DFT results

We ran PBEsol on InGaPAs in Pm (+1.5% biaxial strain in the (100) plane) and found that its unit-cell parameter a is 7.038 Å, its lattice constant b is 4.127 Å, its c lattice constant is 7.189 Å, its mass density is 4.926 g/cm³, its average nearest-neighbor distance ⟨d_NN⟩ is 2.460 Å and its shortest center-to-vertex distance in the In coordination polyhedron is 2.547 Å. When Co21In2Ge6 in Fm-3m is calculated with PBE, the unit-cell parameter a is 11.43 Å. When CrB-type ZrNi (pressurized to 5 GPa) is calculated with PBEsol, the unit-cell parameter a is 3.223 Å, the lattice constant b is 9.762 Å, the c lattice constant is 3.982 Å, the mass density is 7.948 g/cm³, the average nearest-neighbor distance ⟨d_NN⟩ is 2.594 Å and the shortest center-to-vertex distance in the Ni coordination polyhedron is 2.567 Å. In the lab, ZrNi (Cmcm) shows a = 3.268, b = 9.937, c = 4.101 Å (diffraction, on the paper's own axes). We ran PBE on HfTa2NbN4 in Cmmm (pressurized to 4.5 GPa) and found that its unit-cell parameter a is 6.254 Å, its lattice constant b is 8.845 Å, its c lattice constant is 3.135 Å, its mass density is 13.20 g/cm³, its average nearest-neighbor distance ⟨d_NN⟩ is 2.205 Å and its shortest center-to-vertex distance in the Nb coordination polyhedron is 2.224 Å. When β-Fe2PO5 in I41/amd (pressurized to 10 GPa) is calculated with r2SCAN, the unit-cell parameter a is 5.275 Å, the c lattice constant is 12.16 Å, the mass density is 4.369 g/cm³, the average nearest-neighbor distance ⟨d_NN⟩ is 1.702 Å, the shortest center-to-vertex distance in the O coordination polyhedron is 1.515 Å and the longest O–X distance (X = first-shell neighbor) is 2.013 Å. Experimentally, Fe2PO5 (α, Pnma) at ambient pressure has a density of 4.039 g/cm³ (single crystal). Experimentally, Fe2PO5 (β, I41/amd) at ambient pressure has a = 5.336, c = 12.457 Å. We ran rev-vdW-DF2 on Sn2SeCTe5 in P3m1 (pressurized to 2 GPa) and found that its unit-cell parameter a is 4.073 Å, its c lattice constant is 16.63 Å, its mass density is 6.718 g/cm³ and its average nearest-neighbor distance ⟨d_NN⟩ is 2.834 Å. We ran PBE on Sn2SbTaO6 in P4/mmm (pressurized to 8 GPa) and found that its unit-cell parameter a is 4.074 Å, its c lattice constant is 8.204 Å, its mass density is 7.756 g/cm³, its average nearest-neighbor distance ⟨d_NN⟩ is 2.183 Å and its mean bond length between the Sn site and its 12 nearest neighbours is 2.888 Å. We ran PBE on MnGa4 in Im-3m and found that its unit-cell parameter a is 5.617 Å, its mass density is 6.257 g/cm³ and its average nearest-neighbor distance ⟨d_NN⟩ is 2.432 Å. In experiments on it, a = 5.596 Å (cubic PtHg4 type, 300 K, powder X-ray diffraction). We ran PBEsol on FePtPdNi in Pmmm (+2.4% biaxial strain in the (100) plane) and found that its unit-cell parameter a is 3.505 Å, its lattice constant b is 3.879 Å, its c lattice constant is 3.900 Å, its mass density is 13.03 g/cm³, its average nearest-neighbor distance ⟨d_NN⟩ is 2.614 Å and its shortest center-to-vertex distance in the Pd coordination polyhedron is 2.614 Å. We ran rev-vdW-DF2 on CuGeAl2S5 in P3m1 and found that its unit-cell parameter a is 3.530 Å, its c lattice constant is 14.66 Å, its mass density is 3.679 g/cm³ and its average nearest-neighbor distance ⟨d_NN⟩ is 2.420 Å. We ran PBE on Pd3Ni3Mn2N2 in P4mm (-0.8% uniaxial strain along [001]) and found that its unit-cell parameter a is 4.015 Å, its c lattice constant is 7.848 Å, its mass density is 8.312 g/cm³, its average nearest-neighbor distance ⟨d_NN⟩ is 2.099 Å, its shortest center-to-vertex distance in the N coordination polyhedron is 1.821 Å and its longest N–X distance (X = first-shell neighbor) is 2.115 Å. We ran PBE on Cd6S3Se2Te in P3m1 (ε_biax = +1.5% in the (0001) plane) and found that its unit-cell parameter a is 4.389 Å, its c lattice constant is 20.96 Å, its mass density is 5.015 g/cm³, its average nearest-neighbor distance ⟨d_NN⟩ is 2.625 Å, its shortest center-to-vertex distance in the Se coordination polyhedron is 2.670 Å and its longest Se–X distance (X = first-shell neighbor) is 2.691 Å. We ran PBE on PbCd3Se2Te2 in Pm and found that its unit-cell parameter a is 7.827 Å, its lattice constant b is 4.600 Å, its c lattice constant is 15.79 Å, its mass density is 5.634 g/cm³, its average nearest-neighbor distance ⟨d_NN⟩ is 2.771 Å and its lattice angle β of the conventional cell is 96.75 degrees. We ran PBEsol on α-tungstic oxide in P4/ncc (pressurized to 4 GPa) and found that its unit-cell parameter a is 5.167 Å, its c lattice constant is 7.755 Å, its mass density is 7.438 g/cm³, its average nearest-neighbor distance ⟨d_NN⟩ is 1.834 Å, its shortest center-to-vertex distance in the O coordination polyhedron is 1.772 Å and its longest O–X distance (X = first-shell neighbor) is 1.896 Å. Experiment gives WO3 (P4/ncc) at ambient pressure a = 5.288, c = 7.863 Å (diffraction). Experiment gives WO3 (monoclinic, P21/c) at ambient pressure a density of 7.2 g/cm³. When Fe5CuSe6 in R-3 (ε_biax = +1.5% in the (0001) plane) is calculated with PBE, the unit-cell parameter a is 6.700 Å, the c lattice constant is 15.24 Å, the mass density is 6.865 g/cm³, the average nearest-neighbor distance ⟨d_NN⟩ is 2.479 Å, the shortest center-to-vertex distance in the Fe coordination polyhedron is 2.406 Å and the longest Fe–X distance (X = first-shell neighbor) is 2.621 Å. When MnVO2S2 in Pm is calculated with PBEsol, the unit-cell parameter a is 5.074 Å, the lattice constant b is 2.964 Å, the c lattice constant is 5.110 Å, the mass density is 4.365 g/cm³, the average nearest-neighbor distance ⟨d_NN⟩ is 1.986 Å and the lattice angle β of the conventional cell is 90.91 degrees.